Calculated properties

[HSE06+D3(BJ)] In2Ga3AlAs6 (Cm): calculated widest gap near the Fermi level = 1.166 eV, calculated gap between filled and empty levels = 1.166 eV
[SCAN] Sc2BiFeO6 (R3), neutral vacant iron site, calculated in a cell of 40 atoms (remark: doubtful): calculated widest gap near the Fermi level = 0.443 eV
[mBJ] Mg2ZnO3 (C2/m), cadmium-for-magnesium substitution (site 1 of 2), site fraction 1/12: calculated widest gap near the Fermi level = 4.121 eV, calculated gap between filled and empty levels = 4.121 eV
[rSCAN] CuBiSCl2 (Cmcm): calculated widest gap near the Fermi level = 0.839 eV, calculated gap between filled and empty levels = 0.839 eV [observed: band gap 1.44 eV (polycrystal, optical transmission)]
[LDA] bridgmanite (magnesium metasilicate) (Pnma), neutral vacant magnesium site, calculated in a cell of 40 atoms: calculated widest gap near the Fermi level = 6.057 eV, calculated gap between filled and empty levels = 0.000 eV [observed: undoped MgSiO3 (enstatite, Pbca): band gap 8.8 eV (300 K, normal-incidence specular reflectance)]
[PBE] Zr3Si3N8 (R3): calculated widest gap near the Fermi level = 2.443 eV, calculated gap between filled and empty levels = 2.443 eV
[HSEsol] Ge4SSe3 (Pm), boron-for-germanium substitution (site 3 of 4), site fraction 1/16 (remark: doubtful): calculated widest gap near the Fermi level = 0.598 eV [observed: GeS0.25Se0.75 (alloy, Pnma): band gap 1.27 eV (nanostructure, diffuse reflectance)]
[mBJ] LiNbO2 (lithium niobite) (P6_3/mmc): calculated widest gap near the Fermi level = 1.921 eV, calculated gap between filled and empty levels = 1.921 eV
[PBEsol] GaSe (gallium selenide), freestanding sheet: calculated widest gap near the Fermi level = 2.083 eV, calculated gap between filled and empty levels = 2.083 eV
[HSE06@PBE] Hg2CdTe3 (C2), neutral Hg-on-Cd antisite, under -1.2% of biaxial strain in the (001) plane (on the ordered crystal's own axes), 24-atom cell: calculated widest gap near the Fermi level = 1.023 eV, calculated gap between filled and empty levels = 1.023 eV
[WC] molybdenite (molybdenum disulfide) (P6_3/mmc), phosphorus-for-sulfur substitution, dopant: P, 6.25%: calculated widest gap near the Fermi level = 0.394 eV, calculated gap between filled and empty levels = 0.000 eV
[LDA] W2Mo2Se7Te (P3m1), neutral vacant selenium site (site 5 of 7), calculated in a cell of 36 atoms: calculated widest gap near the Fermi level = 0.665 eV, calculated gap between filled and empty levels = 0.665 eV
[r²SCANh] GaAl3N4 (P3m1), under +3% of biaxial strain in the (0001) plane: calculated widest gap near the Fermi level = 4.257 eV, calculated gap between filled and empty levels = 4.257 eV [observed: GaAl3N4 (alloy, P63mc): band gap 5.2 eV (film, doped, 295 K, photoluminescence)]
[mBJ] half-Heusler LuNiSb (F-43m): calculated widest gap near the Fermi level = 0.216 eV, calculated gap between filled and empty levels = 0.216 eV
[PBE0@PBE] high-pressure rhombohedral KO3Cl: calculated widest gap near the Fermi level = 7.512 eV, calculated gap between filled and empty levels = 7.512 eV [observed: KO3Cl (P21/m): band gap 8.0 eV (reflection and photoemission yield spectra)]
[PBE0] Sn3PbSe4 (Pm-3m): calculated widest gap near the Fermi level = 0.495 eV, calculated gap between filled and empty levels = 0.495 eV
[r²SCAN] B3As2Sb (P3m1), Sn substituting for As (site 1 of 2), 1 in 8: calculated widest gap near the Fermi level = 0.763 eV, calculated gap between filled and empty levels = 0.000 eV
[HSEsol] Cs2MnTe2 (C2/c), potassium-for-cesium substitution, site fraction 1/12: calculated widest gap near the Fermi level = 2.917 eV, calculated gap between filled and empty levels = 2.917 eV, net spin moment of the cell = 0.000 μB, largest spin moment on one atom = 4.420 μB
[PBEsol+D3] GaAlS3 (C2/m), neutral aluminum self-interstitial, calculated in a cell of 30 atoms: calculated widest gap near the Fermi level = 0.854 eV, calculated gap between filled and empty levels = 0.000 eV
[HSE06] Li3Cl2Br (P3m1), S substituting for Br (site 2 of 2), 1 in 8: calculated widest gap near the Fermi level = 4.613 eV, calculated gap between filled and empty levels = 0.000 eV, net spin moment of the cell = 1 μB, largest spin moment on one atom = 0.509 μB
[PBE0@PBE] Sn2GeSiO8 (Cmmm), neutral vacant oxygen site (next to 1 Si and 2 Sn), calculated in a cell of 24 atoms: calculated widest gap near the Fermi level = 2.995 eV, calculated gap between filled and empty levels = 2.995 eV
[PBE0@PBE] tetragonal germanium dioxide, neutral vacant oxygen site, calculated in a cell of 24 atoms: calculated widest gap near the Fermi level = 3.002 eV, calculated gap between filled and empty levels = 3.002 eV [observed: undoped GeO2 (rutile, P42/mnm): band gap 4.68 eV (10 K, optical absorption)]
[PBEsol] alpha-germanium nitride, neutral vacant germanium site (site 2 of 2), calculated in a cell of 28 atoms: calculated widest gap near the Fermi level = 1.420 eV, calculated gap between filled and empty levels = 0.000 eV
[PBE] WMoS4, vanadium-for-molybdenum substitution in a sheet, biaxial strain ε∥ = +2%, V doping level 25% (remark: doubtful: the moment doesn't fit the electron count, so bands are partly filled on this k-mesh): calculated widest gap near the Fermi level = 0.968 eV, calculated gap between filled and empty levels = 0.000 eV